Simulation summary

[PBEsol] sphalerite-type CdTe: bulk modulus B = 42 GPa [lab value: bulk modulus 42.9 GPa]
[PET-OMat-S (machine-learned potential)] C2SiW (R3m): bulk modulus B = 216 GPa
[MACE-MPA-0 (machine-learned potential)] In4O4SeTe (C2/m): bulk modulus B = 72 GPa
[PBE] CrN (P-6m2): bulk modulus B = 355 GPa [lab value: CrN (Pnma): bulk modulus 262 GPa (powder, 295 K, synchrotron XRD in a diamond-anvil cell)]
[PET-OMAD-S+D3(BJ) (machine-learned potential)] Mo2S7TeW2 (P3m1): bulk modulus B = 80 GPa
[PBE] Ti (Fm-3m): bulk modulus B = 108 GPa [lab value: Ti (P63/mmc): bulk modulus 105.1 GPa (isothermal)]
[PET-OMat-S (machine-learned potential)] Cu6NiPt (P4/mmm): bulk modulus B = 164 GPa
[SevenNet-0 (machine-learned potential)] TiCoZn2 (P4/mmm): bulk modulus B = 143 GPa
[MACE-MPA-0 (machine-learned potential)] rock-salt CdO: bulk modulus B = 123 GPa [lab value: bulk modulus 148 GPa (monteponite, isothermal)]
[SevenNet-l3i5 (machine-learned potential)] Au2CaSn2Zr (R3m): bulk modulus B = 67 GPa
[MACE-MPA-0 (machine-learned potential)] Al3AsGa2P4 (R3m): bulk modulus B = 88 GPa
[MACE-MPA-0 (machine-learned potential)] Hf2S10SnZr2 (R-3m): bulk modulus B = 54 GPa
[PET-OMat-S (machine-learned potential)] EuMnSb2 (I4/mmm) (remark: not the ground state): bulk modulus B = 17 GPa
[PBEsol] AuCu3-type MgPd3: bulk modulus B = 152 GPa
[LDA] AuCu3-type In3Sc (Pm-3m): bulk modulus B = 74 GPa
[r²SCAN] A-type Lu2O3 (P-3m1): bulk modulus B = 166 GPa [lab value: Lu2O3 (Ia-3): bulk modulus 161 GPa (powder, sonic resonance)]
[LDA] altaite (PbTe): bulk modulus B = 52 GPa [lab value: bulk modulus 40.1 GPa]
[PBE] CdSe2Zn (I-42d): bulk modulus B = 51 GPa
[SevenNet-l3i5 (machine-learned potential)] hcp Al, relaxed from hcp: bulk modulus B = 74 GPa [lab value: Al (Fm-3m): bulk modulus 72 GPa (approximate value)]
[PET-OMAD-S (machine-learned potential)] CSiV2 (P4/mmm): bulk modulus B = 199 GPa
[PET-OMat-S (machine-learned potential)] Ga2Hf6Re (P-62m): bulk modulus B = 114 GPa
[MACE-MPA-0 (machine-learned potential)] Al7Cu3Ni4 (P3m1): bulk modulus B = 112 GPa
[PBE] Cr2F5 (C2/c): bulk modulus B = 42 GPa
[SevenNet-l3i5 (machine-learned potential)] LiLaRu2O6 (P4/mmm): bulk modulus B = 168 GPa
[PBEsol] NaLi5Bi2 (P3m1): bulk modulus B = 25 GPa
[SevenNet-0+D3(BJ) (machine-learned potential)] HfPtSe6Sn (P3m1): bulk modulus B = 34 GPa
[MACE-MPA-0 (machine-learned potential)] Pt3Si2Zn3 (Pmmm): bulk modulus B = 160 GPa
[PET-OMAD-S (machine-learned potential)] Li2MgBi (P4/mmm): bulk modulus B = 31 GPa
[PBEsol] Cu3Au-type InLa3 (Pm-3m): bulk modulus B = 43 GPa
[PET-OMAD-S (machine-learned potential)] Cd3HgS4 (P-43m), with the lattice vectors of Cd3HgSe4: bulk modulus B = 32 GPa
[PBEsol] gamma-Ni: bulk modulus B = 232 GPa [lab value: bulk modulus 186 GPa (isothermal)]
[SevenNet-0 (machine-learned potential)] Br4Cd3F2 (I4/mmm): bulk modulus B = 26 GPa